{"compound": "HoRhGe2", "space_group": "Immm", "method": "r²SCAN", "atomic volume [A^3/atom]": 18.6}
{"compound": "Li2Zr3N4(11-20)", "space_group": "R-3m", "method": "r²SCAN", "work function [eV]": 2.64}
{"compound": "Sr3Bi4O9", "space_group": "Cc", "system": "temperature: 300", "method": "r²SCAN", "largest principal value of the r2SCAN BTE lattice thermal conductivity tensor at 300 K [W/m·K]": 1.06, "lattice contribution to the thermal conductivity at 300 K (directional average, single isotope per element, r2SCAN + BTE) [W/m·K]": 0.95, "proportion of heat-carrying phonon scattering due to four-phonon interactions in an r2SCAN BTE calculation at 300 K [%]": 20.8, "cutoff MFP giving half of the total lattice thermal conductivity at 300 K by the BTE with the r2SCAN meta-GGA [nm]": 5.3, "r2SCAN-BTE κl ∥ a at 300 K [W/m·K]": 1.06, "lattice thermal cond. κ_latt ∥ b (T = 300 K, r2SCAN, Boltzmann eq.) [W/m·K]": 0.93}
{"compound": "Pd5Cu2In2", "space_group": "Cmcm", "method": "GGA-PBEsol", "ρph(300 K) along the most conductive axis [μΩ-cm]": 3.48, "resistivity anisotropy ρ_max/ρ_min": 1.40, "phonon-limited electrical resistivity at 77 K from the Ziman formula [μΩ-cm]": 0.75, "temperature coefficient of the phonon-limited resistivity at 300 K [% per K]": 0.353, "electron mean free time in the Drude model at 300 K [fs]": 33.6, "plasma frequency (PBEsol) [eV]": 5.90}
{"compound": "ordered W0.5Mo0.5", "space_group": "Fd-3m", "method": "r²SCAN", "crystallographic density Dx [g/cc]": 14.72, "energy relative to competing phases [meV atom⁻¹]": 7, "atomization energy per atom [eV/atom]": 6.80, "DOS at EF [per eV per atom]": 0.51}
{"compound": "Ca3Fe2O7", "space_group": "Cmc2_1", "method": "r²SCAN", "remark": "the magnetic order is undecided", "maximum on-site magnetic moment [μ_B]": 3.14, "magnetization [T]": 0.00, "abs(P(EF)) [%]": 0.00, "energy of the lowest non-ferromagnetic order relative to the ferromagnetic state [meV per magnetic atom]": -1}
{"compound": "La3MgS4", "space_group": "R-3m", "method": "r²SCAN", "magnetization M [Bohr magnetons per atom]": 0.00}
{"compound": "BeZn2SnP2Te2", "space_group": "P-4m2", "system": "(001) surface", "method": "r2SCAN+rVV10", "surface energy [J/m2]": 0.82}
{"compound": "TiNb2", "space_group": "P-3m1", "method": "r²SCAN", "crystallographic density Dx [g/cc]": 7.31, "energy relative to competing phases [meV atom⁻¹]": 16, "atomization energy per atom [eV/atom]": 5.84, "DOS at EF [per eV per atom]": 1.38}
{"compound": "CoTiSe", "space_group": "R3m", "method": "r²SCAN", "K0 [GPa]": 97}
{"compound": "CoO2(110)", "space_group": "Pnnm", "method": "r²SCAN", "work function [eV]": 7.15}
{"compound": "pilsenite (Bi4Te3)", "method": "optB86b-vdW", "atomic volume [A^3/atom]": 34.6, "measured": "volume 34.22 Å³/atom (diffraction)"}
{"compound": "TaP", "space_group": "I4_1md", "system": "temperature: 300", "method": "r²SCAN", "proportion of heat-carrying phonon scattering due to four-phonon interactions in an r2SCAN BTE calculation at 300 K [%]": 23.7, "cutoff MFP giving half of the total lattice thermal conductivity at 300 K by the BTE with the r2SCAN meta-GGA [nm]": 582.6}
{"compound": "InTaO3(111)", "space_group": "Fd-3m", "method": "r²SCAN", "surface energy [J/m2]": 1.03}
{"compound": "TaV2O6", "space_group": "P4_2/mnm", "method": "Meep, on r2SCAN+U with the gap of HSE06", "wire-grid extinction ratio (ER) at λ = 193 nm [dB]": 34.0, "193 nm transmittance as a wire-grid polarizer [%]": 28}
{"compound": "Ni2GaGe", "space_group": "Pmm2", "system": "ISPIN = 1", "method": "r²SCAN", "enthalpy of formation [eV/atom]": -0.29}
{"compound": "ScTiH3", "space_group": "P4/nmm", "method": "r2SCAN, from the Fermi surface", "average plasma frequency [eV]": 3.56}
{"compound": "GeTe2", "space_group": "P-3m1", "method": "rev-vdW-DF2", "crystallographic density Dx [g/cc]": 6.53, "energy relative to competing phases [meV atom⁻¹]": 82, "DOS at EF [per eV per atom]": 0.59}
{"compound": "Ba2SrMgTe2S3", "space_group": "P2_1/m", "method": "r2SCAN+rVV10", "crystallographic density Dx [g/cc]": 4.75, "energy relative to competing phases [meV atom⁻¹]": 58, "atomization energy per atom [eV/atom]": 4.39}
{"compound": "Bi4MnS7", "space_group": "P-3m1", "method": "HSE06+D3", "HSE06 frequency of the most intense IR mode [cm^-1]": 132, "HSE06 IIR of the most intense line [km/mol per formula unit]": 5738, "summed intensity of all IR-active modes per unit volume with the HSE06 hybrid functional [km/mol per Å³]": 33.32, "HSE06 intensity of the strongest IR band as a share of the total IR intensity [%]": 61, "highest zone-centre vibrational wavenumber from HSE06, excluding the LO shift [cm^-1]": 292}
{"compound": "FeNiB2(110)", "space_group": "P2_1/m", "method": "r²SCAN", "surface energy [J/m2]": 2.47}
{"compound": "InRhO3", "space_group": "R-3", "method": "r2SCAN, of the electrons alone, at long wavelengths", "birefringence magnitude": 0.082, "real part of the refractive index": 2.646}
{"compound": "AgIr2Te4", "space_group": "P-3m1", "method": "r2SCAN+rVV10", "enthalpy of formation [eV/atom]": -0.20}
{"compound": "KO2", "space_group": "C2/c", "method": "HSE06+D3", "atomic volume [A^3/atom]": 17.5, "measured": "KO2 (I4/mmm): volume 18.16 Å³/atom (diffraction)"}